First-principles data

When trigonal SrBi$_2$O$_6$ in P$\bar{3}$1m, no. 162 (on the r2SCAN structure) is calculated with QSGW, the calculated least direct gap is 4.47 eV.
We ran vdW-DF2 on gamma′-Ni3Al in Pm-3m and found that its formation energy is -0.42 eV per atom. Measurements on it find a formation enthalpy of -153 kJ/mol (298 K, Knudsen effusion mass spectrometry).
We ran r2SCANh on rock-salt RbI in Fm$\bar{3}$m, no. 225 (remark: without LO-TO splitting) and found that its highest zone-center phonon is 74 cm⁻¹. Measurements on RbI (Fm-3m) find a highest zone-centre phonon of 76 cm⁻¹ (film, far-infrared transmission).
When inverse Heusler Fe$_2$CoSi is calculated with B3LYP, the formation energy is -0.09 eV per atom.
We ran PBE0 on A15 Mo3Ga in Pm-3n and found that its formation energy is -0.19 eV per atom. In the lab, it shows a formation enthalpy of -0.172 eV/atom (powder, high-temperature direct synthesis calorimetry).
When kagome FeGe is calculated with GGA-PBEsol, the spin moment of Fe is 1.39 μB. Experiment gives it an ordered moment of 1.67 μB (hexagonal, for Fe, 4.2 K).
When cubic AlSb is calculated with r2SCAN+rVV10, corrected for spin-orbit coupling, the formation energy is -0.24 eV per atom. When it is measured, the formation enthalpy is -50.4 kJ/mol.
When monoclinic CsSbS$_2$ in P2$_1$/c, no. 14 is calculated with rVV10, the volume is 32.9 Å³ per atom. As measured, it has a volume of 32.64 Å³/atom (diffraction).
When orthorhombic CePt in Cmcm, no. 63 is calculated with r2SCAN+D3, the spin moment of Ce is 0.91 μB.
We ran HSE on CaAlSiN3 in Cc and found that its volume is 11.7 Å³ per atom.
When alpha-MnS in Fm$\bar{3}$m, no. 225 is calculated with r²SCAN, the lattice constant a is 5.168 Å. When MnS (Fm-3m) is measured, a = 5.223 Å (fcc, 298 K).
We ran GGA-PBEsol on Heusler Ru$_2$MnGa and found that its spin moment of Mn is 2.47 μB.
We ran LC-ωPBE on orthorhombic Ag$_2$PdO$_2$ in Immm, no. 71 (on the r2SCAN structure) and found that its calculated least direct gap is 7.16 eV.
We ran r2SCAN+D3 on triclinic LiSrAl$_3$N$_4$ in P$\bar{1}$, no. 2 and found that its calculated band gap is 3.46 eV. In the lab, LiSrAl3N4 (P-1) shows a band gap of 4.7 eV.
When yellow InCl is calculated with r2SCANh, the lattice constant a is 12.390 Å. Experiment gives it a = 12.37 Å (cubic).
We ran r2SCAN+D3 on orthorhombic FeOCl in Pmmn, no. 59 and found that its lattice constant a is 3.318 Å, its lattice constant b is 3.726 Å and its lattice constant c is 7.916 Å. In experiments on it, a = 3.79 Å (on the paper's own axes).